Computed values

[PBEsol] InGa5PBi5 (Pmm2, No. 25) (remark: without LO-TO splitting): highest phonon wavenumber at q = 0 (without LO–TO splitting) = 268 cm^-1
[r²SCAN] SnO2 (Ama2) (remark: without LO-TO splitting): highest phonon wavenumber at q = 0 (without LO–TO splitting) = 852 cm^-1 [measured: SnO2 (rutile, P42/mnm): highest zone-centre phonon = 779.2 cm⁻¹ (powder, Raman)]
[r²SCAN] CdInGaSe2Te2 (C2, No. 5), under 2 GPa pressure (remark: without LO-TO splitting): highest phonon wavenumber at q = 0 (without LO–TO splitting) = 245 cm^-1
[PET-OMAD-S+D3(BJ) (machine-learned potential)] BBr3 (P6_3/m, No. 176), under 1 GPa pressure (remark: without LO-TO splitting): highest phonon wavenumber at q = 0 (without LO–TO splitting) = 799 cm^-1
[r²SCAN] ε-TiO, (0001)-plane biaxial strain: +1.5% (remark: without LO-TO splitting): highest phonon wavenumber at q = 0 (without LO–TO splitting) = 560 cm^-1
[r²SCAN] Cd2STe (Pmn2_1, No. 31), under 1.5 GPa pressure (remark: without LO-TO splitting): highest phonon wavenumber at q = 0 (without LO–TO splitting) = 278 cm^-1
[PBEsol] ilmenite-type MnNiO3 (R-3, No. 148), (0001)-plane biaxial strain: -3% (remark: without LO-TO splitting): highest phonon wavenumber at q = 0 (without LO–TO splitting) = 663 cm^-1
[PBEsol] KAg2PO3S (Cm, No. 8), constrained to the KNa2PO3S lattice (remark: without LO-TO splitting): highest phonon wavenumber at q = 0 (without LO–TO splitting) = 1020 cm^-1
[r²SCAN] thallium palladium mercury bromide Tl2PdHgBr6 (C2/m, No. 12) (remark: without LO-TO splitting): highest phonon wavenumber at q = 0 (without LO–TO splitting) = 251 cm^-1
[HSE06] indium cadmium bismuth chloride InCdBiCl6 (P312, No. 149) (remark: without LO-TO splitting): highest phonon wavenumber at q = 0 (without LO–TO splitting) = 247 cm^-1
[PET-OMAD-S (machine-learned potential)] cotunnite-type CaH2 (remark: without LO-TO splitting): highest phonon wavenumber at q = 0 (without LO–TO splitting) = 1130 cm^-1
[PBEsol] rubidium lithium rhodium bromide Rb2LiRhBr6 (P-3m1, No. 164), +3% axial strain along [11-20] at fixed cross-section (remark: without LO-TO splitting): highest phonon wavenumber at q = 0 (without LO–TO splitting) = 288 cm^-1